{"formula": "IrCo2Fe3", "sg": "P-3m1, #164", "xc": "r2SCAN+rVV10", "max. atomic moment [μB]": 3.19, "μ_0M_s [T]": 2.23, "absolute spin polarisation at the Fermi level [%]": 49, "FM stabilisation energy against the most favourable competing order [meV per magnetic atom]": 121.3}
{"formula": "AuGa2", "sg": "Fm-3m", "xc": "r2SCAN", "net spin moment [Bohr magnetons per atom]": 0.00}
{"formula": "Fe3CoCs3O8", "sg": "P1, #1", "xc": "r2SCAN+U", "net spin moment [Bohr magnetons per atom]": 0.00}
{"formula": "Mo4CoCu6O16", "sg": "F-43m, #216", "xc": "r2SCAN+U", "remark": "the magnetic order is undecided", "net spin moment [Bohr magnetons per atom]": 0.11}
{"formula": "Al4RhYLaSi2", "sg": "P4/nmm, #129", "xc": "r2SCAN", "heat of formation [eV atom⁻¹]": -0.77}
{"formula": "CoPd2ZrO6", "sg": "P63/mcm", "xc": "r2SCAN+U", "cell volume per atom [A^3/atom]": 12.3}
{"formula": "KCaGd2Y3O5Cl6", "sg": "Cm", "xc": "r2SCAN", "heat of formation [eV atom⁻¹]": -3.08}
{"formula": "SnSrC", "sg": "P2_1/m, #11", "xc": "r2SCAN", "cell volume per atom [A^3/atom]": 25.1}
{"formula": "VMgP2O6N", "sg": "C2, #5", "xc": "r2SCAN+U", "crystal density [g/cm3]": 3.56}
{"formula": "RuZrCu2O6", "sg": "P1, #1", "xc": "r2SCAN", "crystal density [g/cm3]": 6.09, "ΔE vs. competing phases [meV/atom]": 146, "cohesive energy (E_coh) [eV atom⁻¹]": 5.32}
{"formula": "β-copper aluminum oxide", "xc": "r2SCAN", "cell volume per atom [A^3/atom]": 11.0, "expt.": "CuAlO2 (R-3m): volume = 10.04 Å³/atom (diffraction)"}
{"formula": "AgInS2", "sg": "P63mc", "case": "(10-10) surface", "xc": "r2SCAN", "E_vac − E_VBM [eV]": 5.92}